Computed values

PBEsol run on (110)-oriented delta′-dititanium nitride surface, slab thickness = 5.8 Å finished: surface energy σ = 3.0 J m⁻²
SCAN run on InGaAl4P4As2 [C2, monoclinic] (remark: doubtful: it includes the strain energy of another functional's geometry) finished: formation energy = -0.6 eV atom⁻¹
r2SCAN+D3(BJ)-ATM run on ordered InSe0.625S0.375 [Pm, monoclinic], neutral antisite S on the Se sublattice (S_Se) (site 1 of 5), 32-atom cell, chemical potentials of the pure elements (remark: doubtful: it includes the strain energy of another functional's geometry) finished: formation energy = -0.2 eV
PBE run on MnP-type NiSi [Pnma], (100) surface, 7.8 Å film (remark: doubtful) finished: density of states N(E) averaged over approximately EF ± 0.2 eV = 0.556 states/eV per atom
PBEsol run on (100)-oriented AuIn4 surface [C2/m, monoclinic], slab thickness = 9.2 Å finished: surface energy σ = 0.5 J m⁻²
PBE run on (0001)-oriented α-quartz silicon dioxide surface, slab thickness = 7.3 Å (remark: doubtful: it includes the strain energy of another functional's geometry) finished: surface energy σ = 2.2 J m⁻² [experimental value: SiO2 (quartz, P3121): mean surface energy = 0.78 J/m² (powder)]
PBEsol run on (010)-oriented digold trioxide surface [Fdd2, orthorhombic], slab thickness = 6.4 Å finished: surface energy σ = 1.3 J m⁻²
PBEsol run on β-HgS [F-43m] finished: cell length a = 5.889 Å [experimental value: a = 5.85 Å (zincblende, 300 K)]
PBE+D3(BJ) run on Zr3S2Se4 [R3, rhombohedral], substitutional Sb on the S site (Sb_S) (site 2 of 2), site fraction 1/8 (remark: doubtful) finished: energy of substitution = 2.9 eV
PET-OMat-S (machine-learned potential) run on (100)-oriented Pt2GaSb surface [Pmn21, orthorhombic], slab thickness = 7.6 Å finished: surface energy σ = 0.8 J m⁻²
PBE run on (10-10)-oriented Cd3Hg3S3TeSe2 surface [P31m, trigonal], slab thickness = 19.3 Å (remark: doubtful: it includes the strain energy of another functional's geometry) finished: surface energy σ = 0.2 J m⁻²
HSE06@PBE run on ordered Cd0.5Hg0.5S [P-4m2, tetragonal], substitutional Zn on the Cd site (Zn_Cd), site fraction 1/8 finished: calculated largest Eg near the Fermi energy = 1.171 eV, calculated energy gap between occupied and unoccupied states = 1.171 eV
PET-OMat-S (machine-learned potential) run on NaH [Fm-3m] finished: mean atomic volume = 14 Å^3/atom [experimental value: volume = 14.53 Å³/atom (diffraction)]
LDA run on ordered In0.6Al0.4As [R3m, rhombohedral], neutral antisite In on the Al sublattice (In_Al) (site 1 of 2), 40-atom cell, chemical potentials of the pure elements (remark: doubtful: it includes the strain energy of another functional's geometry) finished: formation energy = 0.3 eV
PBE run on D019 NbCo3 finished: cell length a = 5.167 Å, lattice constant c = 4.144 Å
r2SCAN run on (10-10)-oriented molybdenum mononitride surface [P63/mmc, hexagonal], slab thickness = 12.3 Å (remark: doubtful: it includes the strain energy of another functional's geometry) finished: surface energy σ = 2.2 J m⁻²
PBE run on In4GaSb5 [I-4m2] finished: formation energy = -0.1 eV atom⁻¹
PBEsol run on MnTe2 [Pa-3] finished: magnetization M = 0.4 μB/atom
LDA run on Sn4S5Se3 [R3m], Br substituting for S (site 3 of 3), 10% Br finished: calculated largest Eg near the Fermi energy = 0.292 eV, calculated energy gap between occupied and unoccupied states = 0.000 eV [experimental value: undoped SnS1.25Se0.75 (alloy, P-3m1): optical gap = 1.71 eV (300 K, piezoreflectance)]
PW91 run on (0001)-oriented hexagonal germanium oxide surface, slab thickness = 13.4 Å finished: calculated lowest direct band-gap energy E_dir = 3.223 eV [experimental value: bulk GeO2 (hexagonal, quartz type, P3121): band gap = 6.6 eV]
PBE run on (010)-oriented Ge3SSeTe surface [Cm, monoclinic], slab thickness = 6.0 Å finished: calculated VBM–CBM gap = 0.7 eV
PBEsol run on rutile magnesium fluoride [P42/mnm, tetragonal], substitutional Ag on the Mg site (Ag_Mg), biaxial ε∥ = -2.4% on (001), doping level 1/8 finished: cell length a = 4.514 Å, lattice constant c = 3.211 Å, mean dopant-site bond length (CN = 6) = 2.166 Å, ΔV/V (per-atom volumes) = 3.371 %
PW91 run on (110)-oriented RuCuAl surface [F-43m, cubic], slab thickness = 7.9 Å finished: WF = 4.5 eV
PBE run on Ti, (0001) film, about 14 Å thick, with Nb for the outermost Ti finished: density of states N(E) averaged over approximately EF ± 0.2 eV = 1.716 states/eV per atom
PBEsol run on chromium difluoride [P21/c, monoclinic], substitutional Sb on the Cr site (Sb_Cr), biaxial ε∥ = -1.2% on (100), doping level 1/12 finished: net spin magnetic moment per cell = 43 μB, maximum site-projected spin moment = 3.023 μB
PBEsol run on Pb2TeS [R-3m] finished: calculated lowest direct band-gap energy E_dir = 0.438 eV
r2SCAN+SOC run on cubic tantalum monocarbide (remark: doubtful) finished: density of states N(E) averaged over approximately EF ± 0.4 eV = 0.293 states/eV per atom
PBE+D3(BJ) run on (110)-oriented zinc-blende indium(III) phosphide surface, slab thickness = 12.5 Å finished: electron affinity (EA) = 4.1 eV [experimental value: electron affinity = 4.4 eV ((110) face, derived from the photoelectric threshold)]
PBE run on MgZnSi2O6 [R3] finished: static dielectric constant ε0 = 12
PBE run on Na3Li3Bi2 [P-6m2] finished: cell length a = 5.183 Å, lattice constant c = 9.234 Å
SevenNet-l3i5 (machine-learned potential) run on Pb4SSeTe2 [R3m] finished: C44 = 32.80 GPa, ν_VRH = 0.287
PBEsol run on (010)-oriented In2AlPSb2 surface [Imm2, orthorhombic], slab thickness = 4.4 Å finished: surface energy σ = 0.5 J m⁻²